According to our DFT code (r²SCAN), aluminum-doped 4H-SiC with a doping concentration of 10^17.5 cm⁻³, grown at 1200 °C and anion share 1 (remark: an upper limit) has a log10(compensating charge concentration [cm^-3]) of 12.
According to DFT-r2SCAN, HoRuSi in No. 62 has a crystal density of 9.27 g/cm³, an E_hull (compound itself excluded from the hull) of -20 meV/atom and an electronic DOS g(E_F) of 0.75 per eV per atom.
At the VASP (PBEsol) level, CuAlS2, doped with 10^18.6 cm⁻³ Be, grown at 450 °C with anion share 1 and copper share 0.5 shows a log₁₀ of the hole density in cm⁻³ of 19.49, a log10(compensating charge concentration [cm^-3]) of 14.36 and a solute supersaturation Δμ of -0.273 eV.
Experimentally, KBi2CuS4 (Cmc21) has a volume of 24.71 Å³/atom (diffraction). According to DFT-r2SCAN, KBi2CuS4 in No. 36 has a V/N of 24.9 A^3/atom.
At the DFT-r2SCAN level, NbIO6 in No. 148 shows a ΔH_f of -1.32 eV atom⁻¹.
At the DFT-r2SCAN level, the (11-22) face of Nb5Ga4 in No. 193 shows a γ_surf of 2.09 J/m^2.
According to VASP (PBEsol with hybrid band edges), 10^20.64 cm⁻³ Nb-doped WSe2 from growth at 1100 °C and anion share 0.7 has a log₁₀ of the hole density in cm⁻³ of 20.64, an acceptor ionization energy of 0.139 eV and a solute supersaturation Δμ of -0.146 eV.
According to DFT-r2SCAN, SrIF in No. 166 has a crystal density of 4.25 g/cm³, an E_hull (compound itself excluded from the hull) of 136 meV/atom and a cohesive energy of the solid of 4.32 eV atom⁻¹.
At the r²SCAN+rVV10 level, the (101) surface of WOSe2 in P4/nbm (remark: may be polar) shows a γ_surf of 0.72 J/m^2.
At the DFT-r2SCAN level, H_i in SmPt2B2C in No. 139 (remark: 4f moments left out) shows an E_bind (single H interstitial) of -1.16 eV, a lattice volume expansion due to a single hydrogen interstitial of 2.8 Å^3 and a total magnetic moment of the cell with one extra H atom relative to the pristine cell of 0.00 μB.
According to DFT-r2SCAN, HfIrGa in No. 189 (remark: the magnetic order is undecided) has a total magnetic moment per atom of 0.02 μB/atom.
At the DFT-r2SCAN level, the (110) face of Ca2Ir2Si in No. 15 shows a γ_surf of 1.27 J/m^2.